How well do first-principles methods describe NbOTe4Cl4 (P-1)?

### Volume
| source | value | notes |
|---|---|---|
| r²SCAN+rVV10 | 28.89 Å³/atom | calculated |
| experiment | 28.48 Å³/atom | 200 K, diffraction |